Calculated properties

LiIn2BiI6 (R3)
functional: DFT (PBEsol)
lowest zone-centre optic mode frequency (negative when imaginary): 18.18 cm-1
one-third of the trace of the high-frequency dielectric tensor: 5.909
directionally averaged long-wavelength refractive index: 2.431

NbMo2 (P4/nmm)
functional: hybrid DFT (HSE06)
theoretical electronic band gap: 0.00 eV

SnSTe (P63mc)
functional: rVV10
volume: 27.7 Å³ per atom

HfSnS2 (R-3m)
functional: SOGGA
N(E) within ~0.2 eV of E_F: 0.420 states/eV per atom
average electron speed at the Fermi level: 7.250 10⁵ m/s

LuNiGa (P-6m2), at the lattice parameters of LaNiGa
functional: optB86b-vdW
net magnetic moment μ: 0.00 μ_B/atom

AgCd2GaSe4 (I-42m)
functional: optB88-vdW
theoretical electronic band gap: 0.22 eV
measured: AgCd2GaSe4 (phase not stated): band gap 1.7 eV (293 K, approximate value)

GaBNP (P3m1), biaxial ε_∥ = -1.5%, (10-10) plane
functional: DFT (r2SCAN)
length of lattice vector c: 5.280 Å
crystallographic density D_x: 4.525 g/cm^3
nearest-neighbor distance averaged over all atoms: 1.765 Å
minimum first-shell distance around P: 1.963 Å
longest center-to-vertex distance in the P coordination polyhedron: 1.980 Å
relative change in the (10-10) interplanar spacing: 0.561 %

In3Ga2P3Sb2 (R3m), [1-100] axis strained uniaxially by +1%
functional: hybrid DFT (HSE06)
volume: 27.1 Å³ per atom

W3Ta (P4/mmm)
functional: DFT (r2SCAN)
K_0: 291 GPa

Cs5K3S2Se2 (Cm), -2.4% uniaxial strain along [100]
functional: DFT (PBEsol)
strain energy: 1.018 meV per atom
axial stress under uniaxial loading (tensile positive): -0.327 GPa

ordered Mg0.4Zn0.6O (Imm2)
functional: r2SCAN+rVV10
formation energy from the elements: -2.14 eV per atom

CsCl-type PdLi (Pm-3m)
functional: hybrid DFT (HSE06)
N(E) within ~0.2 eV of E_F: 0.164 states/eV per atom
average electron speed at the Fermi level: 13.85 10⁵ m/s

Pb5Se4Te (R-3m), at 8 GPa
functional: HISS
volume: 26.7 Å³ per atom

Mg3Cu2In (P4/mmm), biaxial ε_∥ = -0.75%, (001) plane
functional: DFT (PBEsol)
theoretical electronic band gap: 0.00 eV

NbNi5 (Cmmm)
functional: MACE-MPA-0 (machine-learned potential)
K_0: 211 GPa

TaNb3C2N2 (P3m1)
functional: optB86b-vdW
N(E) within ~0.2 eV of E_F: 0.530 states/eV per atom

Sr2CuO3 (distrontium cuprate) (Immm), biaxial ε_∥ = -1.2%, (001) plane
functional: DFT (PBEsol)
remark: without LO-TO splitting
maximum zone-center phonon frequency (no LO-TO splitting): 562 cm-1

Ar (argon) (Pm-3n), under 3 GPa
functional: DFT-LDA
theoretical lowest direct band-gap energy E_dir: 8.294 eV
measured: Ar (Fm-3m) at ambient pressure: band gap 14.15 eV

MgCd2Zn4O7 (Cm), biaxial ε_∥ = -0.5%, (001) plane
functional: DFT (PBEsol)
theoretical electronic band gap: 0.62 eV

W2Ta2C3 (C2/m)
functional: r2SCAN-L
N(E) within ~0.2 eV of E_F: 0.319 states/eV per atom

Cu2HgBrCl2I (P1), biaxial ε_∥ = +1.6%, (001) plane
functional: hybrid DFT (HSE06)
theoretical lowest direct band-gap energy E_dir: 1.732 eV
strain energy: 0.972 meV per atom
⟨σ_∥⟩ (tension positive): 0.336 GPa

ScGe2InSe5 (P3m1)
functional: hybrid DFT (HSE06)
N(E) within ~0.2 eV of E_F: 0.240 states/eV per atom

Cu2As (Fm-3m)
functional: r2SCAN+SOC
N(E) within ~0.2 eV of E_F: 0.388 states/eV per atom
average electron speed at the Fermi level: 8.080 10⁵ m/s
direction-averaged ω_p: 6.770 eV
directionally averaged resistivity–mean free path product: 9.076 10⁻¹⁶ Ω m²

Rb3InP2 (Ibam)
functional: MACE-MPA-0 (machine-learned potential)
K_0: 17 GPa